| Crystal | Symmetry | Case | Method | Remark | Top optical phonon [cm⁻¹] | measured |
|---|---|---|---|---|---|---|
| cobalt lead carbide Co3PbC | #221 | - | SevenNet-0 (machine-learned potential) | without LO-TO splitting | 303 | - |
| ordered Si0.5Ge0.5 | #160 | +1.6% biaxial strain in the (0001) plane | DFT-PBEsol | without LO-TO splitting | 443 | Si0.5Ge0.5 (diamond-type random alloy, Fd-3m): highest zone-centre phonon = 490 cm⁻¹ (film, 300 K, Raman scattering) |
| CoRhAl2 | P4/mmm | - | DFT-PBE | without LO-TO splitting | 410 | - |
| Tl4C3 | R-3m | - | PET-OMat-S (machine-learned potential) | without LO-TO splitting | 406 | - |
| SnS2 | - | sheet, +1.5% biaxial strain in its plane | DFT-PBEsol | without LO-TO splitting | 347 | - |
| indium nitride InN | #216 | - | DFT-PBEsol | without LO-TO splitting | 451 | InN (F-43m): highest zone-centre phonon = 457 cm⁻¹ (film, Raman scattering) |
| ordered AlP0.6As0.4 | #160 | +2% uniaxial strain along [0001], other dimensions held | DFT-PBE | without LO-TO splitting | 433 | - |
| lutetium ruthenium cobalt carbide Lu2RuCoC2 | #47 | - | MACE-MPA-0 (machine-learned potential) | without LO-TO splitting | 857 | - |
| Ge3Si | C2/m | +1% uniaxial strain along [001] | DFT (LDA) | without LO-TO splitting | 466 | - |
| Ni-Fe compound Ni2Fe3 | #71 | - | MEAM (force field) | without LO-TO splitting | 269 | - |
| ordered Mg2Sn0.5Si0.5O4 | #216 | - | MACE-MPA-0 (machine-learned potential) | without LO-TO splitting | 755 | - |
| 2H-WSe2 | #194 | - | r2SCAN+rVV10 | without LO-TO splitting | 310 | highest zone-centre phonon = 310 cm⁻¹ (resonant Raman scattering) |
| Nb2O5 | Pmmn | +2% uniaxial strain along [001], other dimensions held | CHGNet 0.3.0 (machine-learned potential) | without LO-TO splitting | 861 | unstrained Nb2O5 (H, P2/m): highest zone-centre phonon = 995 cm⁻¹ (298 K) |
| Ti-Nb-Ni compound TiNbNi4 | #216 | - | MACE-MPA-0 (machine-learned potential) | without LO-TO splitting | 386 | - |
| ScSb3SeTe5 | - | nanosheet | PET-OMAD-S (machine-learned potential) | without LO-TO splitting | 233 | - |
| Ti-W-Al compound TiWAl6 | #123 | - | EAM (force field) | doubtful: it relaxed to a cell whose proportions differ from the given one's by over 8%; without LO-TO splitting | 286 | - |
| ZrSiO4 | Cmmm | - | LDA+U | without LO-TO splitting | 853 | ZrSiO4 (zircon, tetragonal, I41/amd): highest zone-centre phonon = 1008 cm⁻¹ (Raman spectroscopy) |
| niobium phosphide NbP | #109 | - | DFT-PBEsol | without LO-TO splitting | 390 | highest zone-centre phonon = 391 cm⁻¹ (single crystal, Raman at room temperature) |
| molybdenum nitride MoN | #194 | -2.4% biaxial strain in the (0001) plane | DFT (r2SCAN) | without LO-TO splitting | 642 | - |
| ordered In0.5Ga0.5P | #156 | -0.8% biaxial strain in the (0001) plane | GFN1-xTB (tight binding) | without LO-TO splitting | 345 | unstrained In0.5Ga0.5P (alloy, F-43m): highest zone-centre phonon = 372 cm⁻¹ (infrared transmission) |
| brucite (MgH2O2) | - | - | PBE+D3(BJ) | without LO-TO splitting | 3749 | highest zone-centre phonon = 3698 cm⁻¹ (brucite, powder, FTIR) |
| ordered W0.5Mo0.5 | #67 | +1.6% biaxial strain in the (001) plane, other dimensions held | SevenNet-0 (machine-learned potential) | without LO-TO splitting | 145 | - |
| PbSi3Ge4 | P3m1 | - | PET-OMat-S (machine-learned potential) | without LO-TO splitting | 447 | - |
| palladium platinum silicide PdPtSi2 | #26 | - | SevenNet-l3i5 (machine-learned potential) | without LO-TO splitting | 361 | - |
| magnesium zirconium tin oxide Mg2ZrSnO6 | #225 | - | rigid-ion Morse (force field) | without LO-TO splitting | 1008 | - |
| anti-CdI2-type Ti2O | #164 | -1.5% biaxial strain in the (0001) plane | PET-OMAD-S (machine-learned potential) | without LO-TO splitting | 527 | - |
| Mn-Pt-Ni compound Mn3Pt3Ni2 | #99 | - | SevenNet-0 (machine-learned potential) | not the ground state; without LO-TO splitting | 332 | - |
| ordered InP0.5Sb0.5 | #115 | on the lattice of In2AsSb | PET-MAD-S 1.6 (machine-learned potential) | without LO-TO splitting | 280 | - |
| aluminum phosphide AlP | #216 | on the lattice of AlAs | PET-MAD-S 1.6+D3(BJ) (machine-learned potential) | without LO-TO splitting | 387 | unstrained AlP (zincblende, F-43m): zone-centre TO phonon = 54.5 meV |
| ordered Zn0.5Hg0.5Se0.5Te0.5 | #160 | on the lattice of CdHgSeTe | PET-OMat-S (machine-learned potential) | without LO-TO splitting | 137 | - |
| SnGeSe4 | - | sheet, +1.2% biaxial strain in its plane | PET-OMAD-S (machine-learned potential) | without LO-TO splitting | 267 | - |
| GaGe2SbTe5 | P3m1 | - | rVV10 | without LO-TO splitting | 160 | - |